DFT (PBE) run on Rh2O3(II)-type In2O3, -0.5% biaxial strain in the (100) plane finished: unit cell dimension a = 8.131 Å, lattice parameter b = 5.565 Å, c = 5.656 Å, D_calc = 7.205 g/cm^3, mean nearest-neighbor separation = 2.164 Å, min. In–1NN distance = 2.158 Å [experiment: In2O3 (Pbcn): a = 7.929, b = 5.482, c = 5.59 Å (powder, on the paper's own axes); unstrained In2O3 (cubic, Ia-3): density 7.18 g/cm³ (298 K)]